Crystal; Symmetry; System; observed; Method; Remark; Mean atomic volume [Å³/atom]
BaHfSb2O8; C2/m, monoclinic; -; -; HSE06 hybrid DFT; -; 17.5
TaWV2GeSi; Pm, monoclinic; -; -; PET-OMat-S (machine-learned potential); -; 14.7
Na4TeO5; I4, tetragonal; under biaxial strain of +1% in the (110) plane; unstrained Na4TeO5 (P-1): volume 11.88 Å³/atom (diffraction); PET-OMAD-S (machine-learned potential); -; 13.4
Ta3W; Immm, orthorhombic; -; -; r2SCAN meta-GGA; -; 17.4
Ca2PtAu; Amm2, orthorhombic; +1.2% uniaxial deformation along [100]; -; CHGNet 0.3.0 (machine-learned potential); -; 24.6
Cs2SrTe2; Ibam, orthorhombic; -; -; r2SCAN meta-GGA; -; 54.6
BaCu4As2; R-3m, rhombohedral; under biaxial strain of +0.8% in the (0001) plane; unstrained BaCu4As2 (R-3m): volume 18.09 Å³/atom (diffraction); r2SCAN meta-GGA; -; 18.1
C16H12N2O8PtS4; P-1, triclinic; at 2 GPa; C16H12N2O8PtS4 (P-1) at ambient pressure: volume 11.49 Å³/atom (173 K, diffraction); r²SCAN+D3(BJ); -; 10.2
RbCrVCl6; P-31c, trigonal; under biaxial strain of +1% in the (0001) plane; -; MACE-MPA-0 (machine-learned potential); -; 29.6
Ti2MoS4Se2; P3m1, trigonal; -; -; r²SCAN+rVV10; -; 20.4
Pt3Al; Pm-3m; -; -; LAK; -; 15.1
B2 CuTi; -; -; CuTi (P4/mmm): volume 14.08 Å³/atom (diffraction); DFT (PBEsol); -; 14.1
CaNiF6; R-3, rhombohedral; under biaxial strain of +1.2% in the (11-20) plane; -; r2SCAN meta-GGA; -; 12.8
post-perovskite Fe2O3; Cmcm, orthorhombic; -; Fe2O3 (R-3c): volume 10.04 Å³/atom (diffraction); DFT (PBEsol); doubtful; 8.6
AlGaTe3; Pmm2, orthorhombic; -; -; PET-OMAD-S (machine-learned potential); -; 30.7
MoP; P6_3/mmc, hexagonal; -; MoP (P-6m2): volume 14.35 Å³/atom (diffraction); HSE06 hybrid DFT; -; 14.1
RuCo2CuAl4; I4/mmm, tetragonal; under biaxial strain of -1.5% in the (001) plane; -; r2SCAN meta-GGA; -; 12.0
YRu2GeSi; I4mm, tetragonal; -; -; DFT (PBEsol); -; 16.8
Ti6C3N2; C2/m, monoclinic; -; -; r2SCAN meta-GGA; -; 10.8
MnRhCoAl; P4_2/mmc, tetragonal; -; -; DFT (PBEsol); -; 12.3
Cu2In2O2SSe; P4mm, tetragonal; -; -; DFT-LDA; -; 14.8
Ca3Lu3As2PS3; Cm, monoclinic; -; -; PET-MAD-S 1.6 (machine-learned potential); -; 22.9
K2MgCoH6; P-3m1, trigonal; at 5 GPa; -; DFT (PBEsol); -; 11.6
GdOCl; P4/nmm; -1.5% uniaxial strain along [001]; -; r2SCAN meta-GGA; -; 17.3
Zr4AsP3; Pm-3m; -; -; DFT (PBEsol); -; 18.4
Sr6SnSiNF; F-43m, cubic; -; -; vdW-DF3-opt1; -; 26.6
Hf2Nb2B3; C2/m, monoclinic; -; -; PET-OMAD-S (machine-learned potential); -; 14.6
Zr4S5Se2Te; P3m1; at 6 GPa; -; rev-vdW-DF2; -; 21.2
ZnWO4; P2/c; -1% uniaxial strain along [001]; unstrained ZnWO4 (P2/c): volume 11.07 Å³/atom (293 K, diffraction); r2SCAN meta-GGA; -; 11.0
Ga4Al4Te3SeS4; P3m1; -1.5% uniaxial strain along [11-20]; -; r²SCAN+D3(BJ); -; 25.1
Fe9Al2Pt; P-3m1, trigonal; -; -; DFT (PBEsol); -; 11.8
Cs2ScI5; P4/mmm; +1.5% uniaxial strain along [001]; -; HSE06 hybrid DFT; -; 52.2